DFT results

GaMoNi14 (space group P4/mmm) | r²SCAN | average DOS within approximately ±0.4 eV of the Fermi level 0.998 states/eV per atom | spin polarisation of the electronic states near the Fermi level -56.89 % | max. atomic spin moment m_s 0.959 μB
IrLaSn3 (space group I4mm) | HSE06 | average DOS within approximately ±0.2 eV of the Fermi level 0.260 states/eV per atom
BaCaPb (space group P4/nmm) | GW (G0W0 from r²SCAN) | computed lowest direct band-gap energy E_dir 0.821 eV
F5MnRb2 (space group P4/mmm), neutral interstitial H (H_i), 32-site supercell | r²SCAN+rVV10 (remark: doubtful) | M_tot per cell 0.052 μB | max. atomic spin moment m_s 3.838 μB
SrPt3Si2 (space group P63/mmc), Ir substituting for Pt (7-fold site), 1 in 18 | HSE06 | substitution energy E_sub 0.40 eV
K3Au3As2 (space group R-3m), neutral K-on-Au antisite, 32-atom cell, from the pure elements | LDA (remark: doubtful: it includes the strain energy of another functional's geometry) | formation energy 0.52 eV
Ag3Cd3Mg2 (space group P-6m2), neutral Ag antisite on the Mg site (AgMg) (site 2 of 2), 24-site supercell | r²SCAN | mean radial displacement of the defect's first coordination shell (positive outward) -0.011 Å | largest host-atom relaxation distance 0.040 Å
In2Al2AsSb3 (space group P1), (010) surface, 6.6 Å film | HSE12s | computed energy band gap 0.60 eV
MgO3V (space group Cmcm), substitutional Mo impurity at the Mg site (Mo_Mg), doped with 25% molybdenum | PBEsol+SOC | M_tot per cell 6.003 μB | max. atomic spin moment m_s 1.915 μB | magnitude of the largest atomic orbital magnetic moment 0.028 μB
Cr2O8ScY (space group I-4m2) | PBEsol | minimum optical phonon frequency ω_min at the Γ point (imaginary modes negative) 82.38 cm-1
AgPt4 (space group C2/m) | HSE06 | V/N 15.5 Å3/atom
Li3Tl2Br5 (space group C2/m), neutral Li vacancy (4-fold site), 30-atom cell | HSE06 | computed widest gap in the density of states around E_F 3.919 eV | computed occupied-unoccupied gap 0.000 eV
NbVB (space group I4/mmm), (100) surface, 9.9 Å film | HSE06 | average DOS within approximately ±0.2 eV of the Fermi level 0.512 states/eV per atom
Sc6BSe5 (space group C2/m), neutral Se interstitial, 36-atom cell | HLE17 | average DOS within approximately ±0.4 eV of the Fermi level 0.487 states/eV per atom
BFe2SiY (space group I4mm) | PBEsol (remark: doubtful: it relaxed to a cell whose proportions differ from the given one's by over 8%) | bulk elastic modulus 139 GPa
(001)-oriented NiPdY4 surface (space group C2/c), film 10.2 angstroms in thickness | r²SCAN+rVV10 | surface energy per unit area 1.19 J m-2
(101)-oriented IrZr3 surface (space group I-42m), film 12.5 angstroms in thickness | PBEsol | average DOS within approximately ±0.2 eV of the Fermi level 1.216 states/eV per atom
ScMnSi (space group P4/nmm), (100) surface, 5.6 Å film | PBEsol | surface energy per unit area 2.13 J m-2
(100)-oriented yttrium nickel borocarbide surface (space group I4/mmm), film 5.3 angstroms in thickness | r²SCAN | computed energy band gap 0.00 eV; vs experiment: bulk YNi2B2C (I4/mmm): band gap = 0 eV (a metal, no gap)
LaP2Pt2Sr (space group P-3m1), neutral La vacancy (VLa), 24-site supercell | MS1 | average DOS within approximately ±0.4 eV of the Fermi level 0.575 states/eV per atom
ordered Ga0.5Al0.5P (space group C2/m) | r²SCAN | a 13.09 Å | cell length b 3.852 Å | c-axis length 6.672 Å
OPb2Zr6 (space group P4/mnc), neutral O self-interstitial (O_i), 36-atom supercell, referenced to the pure elements | MACE-MPA-0 (machine-learned potential) (remark: doubtful) | formation energy -3.48 eV
ordered Hg0.6Zn0.4Te (space group Imm2) | r²SCAN+D3(BJ) | V/N 31.9 Å3/atom
CsAcS2 (space group R3m) | PET-MAD-S 1.6 (machine-learned potential) | ΔE_f -2.17 eV atom⁻¹
(111)-oriented fcc palladium surface, film 17.9 angstroms in thickness | PBEsol | average DOS within approximately ±0.2 eV of the Fermi level 2.242 states/eV per atom
LaOs4Y (space group F-43m) | AM05 | average DOS within approximately ±0.4 eV of the Fermi level 1.128 states/eV per atom
(001)-oriented Hf2Ni2Zn3 surface (space group C2/m), film 11.6 angstroms in thickness | vdW-DF-C09 | average DOS within approximately ±0.2 eV of the Fermi level 0.600 states/eV per atom
CaGe2Rh2 (space group P4/nmm) | r²SCAN+SOC (remark: doubtful: it includes the strain energy of another functional's geometry) | ΔE_f -0.79 eV atom⁻¹
(100)-oriented O3PdRa2 surface (space group Immm), film 7.9 angstroms in thickness | PET-MAD-S 1.6 (machine-learned potential) | surface energy per unit area 1.02 J m-2
In3Yb (space group Pm-3m) | HSE06 | computed energy band gap 0.00 eV
Ca2MgAsBi (space group Cmc21) | PBEsol | V/N 28.0 Å3/atom
Pd3PtTe8 (space group P-3m1), substitutional S impurity at the Te site (STe) (site 4 of 4), doped with 12.5% sulfur | HSE06 | average DOS within approximately ±0.4 eV of the Fermi level 0.349 states/eV per atom